Within DFT-HSE06, a two-dimensional (2D) nanosheet of ScSbSe2Te is found to have a calculated energy band gap of 1.76 eV.

Cs2Se (caesium selenide) in No. 194 (under 2 GPa) was studied in rVV10, where its reciprocal of the direction-averaged inverse hole effective mass equals 0.749 m_e.

Pb4Ta4C5Ge3 in No. 156 was studied in vdW-DF-C09 (remark: doubtful: it includes the strain energy of another functional's geometry), where its ΔEf equals 0.85 eV/atom.

Within HSE06@PBE, a two-dimensional (2D) nanosheet of BiSrS2F is found to have a calculated direct band gap of 1.155 eV.

Within DFT-PBEsol, AuCsBr2Cl in No. 8 ((100)-plane biaxial strain: +1%) is found to have an average volume per atom of 32.2 Å³/atom.

Ru3Nb2Ta in No. 123 was studied in DFT-PBE, where its ΔEf equals -0.24 eV/atom.

AlGaYN3 in No. 4 was studied in DFT-PBE (remark: doubtful: it includes the strain energy of another functional's geometry), where its relative energy vs. Cc ordering equals -0.435 meV/atom.

Within DFT-PBEsol, LiTaO3 in R-3c (-1.5% uniaxial strain along [1-100]) is found to have an average transverse strain of 0.358 %.

Within DFT-PBEsol, hexagonal Ni2In in P63/mmc (at 6 GPa) is found to have an average volume per atom of 13.0 Å³/atom. Experimentally, Ni2In (P63/mmc) at ambient pressure has a volume of 12.97 Å³/atom (diffraction).

TaZr2HfO8 in No. 21 was studied in DFT-PBEsol, where its crystal density equals 6.720 g cm⁻³, its average nearest-neighbour interatomic distance equals 2.036 angstrom, its lattice parameter a equals 5.662 angstrom, its unit-cell edge length b equals 10.34 angstrom, its length of lattice vector c equals 5.654 angstrom and its average Ta-site bond length (6 nearest neighbors) equals 2.019 angstrom.

MnCoCS in No. 31 was studied in MACE-MPA-0 (machine-learned potential) (remark: doubtful: it relaxed to a cell whose proportions differ from the given one's by over 8%), where its average volume per atom equals 11.1 Å³/atom.

Zr2TiSiO8 in Cmmm (-1% uniaxial strain along [100]) was studied in DFT-PBEsol, where its reciprocal of the direction-averaged inverse hole effective mass equals 1.912 m_e.